SiC, phosphorus-on-silicon substitution in a sheet, 4.17% P
functional: DFT-PBEsol
ionization potential (IP): 3.2 eV

V3P [Pm-3n], Cl substituting for P, 1 in 8
functional: PBEsol+DMFT
maximum long-time d-shell magnetic moment in the paramagnetic phase: 0.118 μ_B
max. instantaneous d moment: 1.855 μ_B

NaScGe2O6 [C2/c]
functional: r²SCAN+D3(BJ)-ATM
calculated direct band gap: 4.588 eV

Ti5WCo4 [P4/mmm]
functional: DFT (r2SCAN)
cell parameter a: 3.029 angstrom
lattice parameter c: 14.72 angstrom
crystallographic density Dx: 8.100 g cm⁻³
mean distance to the closest neighbouring atom: 2.581 angstrom
minimum nearest-neighbour distance: 2.539 angstrom

Fe2RuNi2Cu [C2]
functional: HSEsol
calculated band-gap energy: 0.0 eV

Ca3Pt7Al2 [C2/m], neutral Al-on-Ca antisite (20-fold site), 36-atom cell
functional: hybrid DFT (HSE06)
mean density of states in a window of roughly ±0.4 eV centred on EF: 0.288 states/eV per atom

MnFe2Ni2 [R-3m]
functional: MEAM (force field)
remark: without LO-TO splitting
ω_max(Γ): 282 cm⁻¹

Y2Ge3 [Immm]
functional: DFT (r2SCAN)
cell volume per atom: 22 Å^3/atom

CoPt4Ni3Si4 [Pm], neutral vacancy on the platinum sublattice (12-fold site), 24-atom cell
functional: OFR2
mean density of states in a window of roughly ±0.4 eV centred on EF: 0.327 states/eV per atom

HfTiTa2Cr2 [C2/m]
functional: hybrid DFT (HSE06)
mean density of states in a window of roughly ±0.4 eV centred on EF: 0.622 states/eV per atom
mixing enthalpy with respect to Imma TiTaCr and Imma HfTaCr: 19.75 meV/atom

HfO2 [C2/m]
functional: DFT (r2SCAN)
cell volume per atom: 14 Å^3/atom
observed: HfO2 (P21/c): volume 11.53 Å³/atom (diffraction)

CaAuIn [Pnma], Pb substituting for In, 25% Pb
functional: BLYP
mean density of states in a window of roughly ±0.4 eV centred on EF: 0.479 states/eV per atom

CaMg3Cu3 [P63/m]
functional: SevenNet-0 (machine-learned potential)
shear modulus (VRH average): 13.61 GPa
Hill-averaged Young's modulus: 36.00 GPa
elastic stiffness coefficient c11: 37.90 GPa
elastic stiffness coefficient c12: 20.34 GPa
elastic stiffness coefficient c13: 38.78 GPa
elastic stiffness coefficient c33: 92.24 GPa

VIrCuGa, (110)-oriented slab, about 10 Å thick
functional: DFT-PBEsol
mean density of states in a window of roughly ±0.2 eV centred on EF: 0.608 states/eV per atom
spin polarization P close to the Fermi level: -2.48 %
largest atomic spin magnetic moment: 1.238 μ_B

MnFe2Co2Ni7 [P4/mmm], platinum-on-cobalt substitution, 1 in 8
functional: DFT (r2SCAN)
remark: doubtful: it includes the strain energy of another functional's geometry
substitution energy: -0.6 eV

ZrSnSe4 [Cmc21], La substituting for Zr, 1 in 6
functional: vdW-DF-cx
calculated largest spacing between adjacent energy levels near the Fermi level: 0.479 eV
calculated energy separation between the highest filled and lowest empty states: 0.000 eV

MgBi4O8 [P-1]
functional: DFT-PBEsol
remark: doubtful
calculated largest spacing between adjacent energy levels near the Fermi level: 0.757 eV

CaNiIn2(001) surface [Cmcm], 11.3 Å film
functional: AM05
mean density of states in a window of roughly ±0.2 eV centred on EF: 0.641 states/eV per atom

Mg3Zn3S4Se2 [Cm], neutral vacancy on the zinc sublattice (site 2 of 3), 36-atom cell
functional: hybrid DFT (HSE06)
calculated largest spacing between adjacent energy levels near the Fermi level: 2.227 eV
calculated energy separation between the highest filled and lowest empty states: 2.227 eV

Co4Ni5(001) surface [I4/mmm], 5.2 Å film
functional: HISS
remark: doubtful: the run may have ended in a false, metastable or unconverged electronic or spin state
workfunction: 4.3 eV

Ga4Al2BP7 [R3m], tin-on-gallium substitution (site 4 of 4), 1 in 16
functional: r²SCAN+rVV10
remark: doubtful: it includes the strain energy of another functional's geometry
substitution energy: 1.8 eV

Fe2Te3Se [Pm], neutral Se-on-Te antisite (site 2 of 3), 24-atom cell
functional: PBE0
calculated largest spacing between adjacent energy levels near the Fermi level: 1.894 eV
calculated energy separation between the highest filled and lowest empty states: 1.894 eV

LaPtAuAl2 [P4/nmm], (100) surface, 6.6 Å film
functional: hybrid DFT (HSE06)
mean density of states in a window of roughly ±0.2 eV centred on EF: 0.575 states/eV per atom

Zr3Mn2Au [P4/mmm], neutral Mn-on-Zr antisite (13-fold site), 24-atom cell, from the pure elements
functional: DFT (r2SCAN)
remark: doubtful: the cells may be in different spin or electronic states, so their differences needn't come from the stated change
energy of formation: -0.9 eV

ordered GaTe0.25S0.75 [P3m1], arsenic-on-tellurium substitution, 1 in 4
functional: r²SCAN+D3(BJ)
remark: doubtful
substitution energy: 0.3 eV

D019 Ti3In [P63/mmc]
functional: v2-sregTM
mean density of states in a window of roughly ±0.4 eV centred on EF: 1.222 states/eV per atom

HgZn4S3Te2 [Cm], neutral tellurium interstitial, 30-atom cell
functional: AM05
calculated largest spacing between adjacent energy levels near the Fermi level: 1.002 eV
calculated energy separation between the highest filled and lowest empty states: 1.002 eV

Ru2Co3 [C2/m], (100) surface, 7.2 Å film
functional: mBEEF
calculated band-gap energy: 0.0 eV

Cd2Hg3Se2Te3 [Cm]
functional: DFT-PBEsol
cell volume per atom: 32 Å^3/atom

SrGd2Al2O7 [I4/mmm], neutral Al vacancy, 48-atom cell, from the pure elements
functional: DFT (r2SCAN)
remark: doubtful: the cells may be in different spin or electronic states, so their differences needn't come from the stated change
energy of formation: 13.2 eV

Ti5TaAl6 [Cmmm], zirconium-on-titanium substitution (next to 8 Al, 1 Ta and 3 Ti), 1 in 15
functional: r²SCAN+D3(BJ)-ATM
mean density of states in a window of roughly ±0.4 eV centred on EF: 0.697 states/eV per atom

ScFeGe [I4/mmm]
functional: DFT (r2SCAN)
mean density of states in a window of roughly ±0.2 eV centred on EF: 0.357 states/eV per atom
spin polarization P close to the Fermi level: 8.00 %
largest atomic spin magnetic moment: 0.887 μ_B
observed: ScFeGe (hexagonal Fe2P-type, P-62m): ordered moment 0.53 μB (single crystal, for Fe, 4 K, single-crystal neutron diffraction)